DFT results

compound  symmetry  experimental value  functional  theoretical smallest direct gap [eV]  theoretical density [g/cm^3]
orthorhombic BeGeN2  Pna21, #33  BeGeN2 (Pmc21): band gap 4.9 eV (powder, diffuse reflectance)  HSE06  5.10  4.99